Calculated properties

YRu4B4 [P42/nmc]
functional: r2SCAN
atomic volume: 12 A^3/atom
experimental value: YRu4B4 (I41/acd): volume 11.56 Å³/atom (diffraction)

Mg3I2Cl4 [Cmce]
functional: r²SCAN+rVV10
atomic volume: 27 A^3/atom

Tl2PtI6 [P21/c]
functional: PBE
enthalpy of formation: -0.4 eV per atom

thorium brannerite (ThTi2O6)
functional: r2SCAN
enthalpy of formation: -3.6 eV per atom
experimental value: formation enthalpy -3095 kJ/mol (monoclinic (thorutite), 298 K)

Cs2HfCl6 [Fm-3m]
functional: r²SCAN0
net magnetic moment μ: 0.0 μB/atom

MgSn2O5 (magnesium tin oxide) [Cm]
functional: r²SCAN+rVV10
atomic volume: 13 A^3/atom

KBa2O (potassium barium oxide) [Cmme]
functional: PBE
ρ_calc: 2.49 g/cc
energy relative to competing phases: 1 meV atom⁻¹
cohesive energy E_c: 3.23 eV per atom
electronic DOS g(E_F): 0.76 per eV per atom

RaZrF6 [R-3]
functional: r²SCAN+rVV10
net magnetic moment μ: 0.0 μB/atom

Li3Te (lithium telluride) [Fm-3m]
functional: PBE
atomic volume: 20 A^3/atom

Li4GeO4 [C2/c]
functional: r2SCAN
atomic volume: 11 A^3/atom
experimental value: Li4GeO4 (Cmcm): volume 9.60 Å³/atom (diffraction)

Sc4SnS3 (scandium tin sulfide) [P-6m2]
functional: PBE
compression modulus: 89 GPa

spinel MgIn2Se4, gap: G0W0, wavelength: 589, thickness: 500
functional: r²SCAN+rVV10 with independent particles and G0W0's gap, where absorption reaches 1 per μm
remark: 0.42 eV above the gap
absorption onset (α = 1 μm⁻¹): 2.50 eV

BaH2 (barium hydride) [P4/nmm]
functional: G0W0@r²SCAN (with r²SCAN's spin-orbit coupling added)
computed E_g^dir (G0W0+SOC): 5.30 eV
smallest vertical gap minus band gap by single-shot GW including spin-orbit effects: 0.75 eV

AgFe3O6 (silver iron oxide) [P-31m]
functional: r²SCAN+U
maximum local magnetic moment: 3.91 Bohr magnetons
saturation magnetization: 0.29 T
magnitude of the spin polarization at the Fermi level: 100 %
FM stabilisation energy against the most favourable competing order: -28 meV per magnetic atom

B6P [R-3m]
functional: r²SCAN+rVV10
ρ_calc: 2.61 g/cc
energy relative to competing phases: -184 meV atom⁻¹
cohesive energy E_c: 6.23 eV per atom
experimental value: density 2.597 g/cm³ (boron carbide type, 300 K, X-ray)

K4Re2OCl10 [I4/mmm]
functional: r2SCAN
G: 10 GPa
elastic modulus: 24 GPa

NaZnAs (sodium zinc arsenide) [P4/nmm]
functional: r2SCAN
net magnetic moment μ: 0.0 μB/atom

NaCaLuF6 [P3]
functional: r2SCAN
atomic volume: 12 A^3/atom

Cr5Si3B [P6_3/mcm], no spin
functional: PBE
ρ_calc: 5.93 g/cc
cohesive energy E_c: 4.83 eV per atom
electronic DOS g(E_F): 1.22 per eV per atom

MnRuF5 (manganese ruthenium fluoride) [C2/c]
functional: r2SCAN
atomic volume: 14 A^3/atom

GdMn2PN [Cmcm]
functional: r2SCAN
ρ_calc: 7.34 g/cc
energy relative to competing phases: -42 meV atom⁻¹
cohesive energy E_c: 4.82 eV per atom
electronic DOS g(E_F): 0.28 per eV per atom

LiCuS (lithium copper sulfide) [P4/nmm]
functional: PBEsol, Reuss's bound at 300 K
PBEsol-calculated K_Reuss at room temperature: 59.9 GPa

pyrargyrite Ag3SbS3
functional: PBE
computed energy gap: 0.9 eV
experimental value: optical gap 1.93 eV (pyrargyrite, single crystal, 300 K, synthetic crystal, absorption edge)

Fe2V4O13 (iron vanadium oxide) [P2_1/c]
functional: r²SCAN+U
net magnetic moment μ: 0.0 μB/atom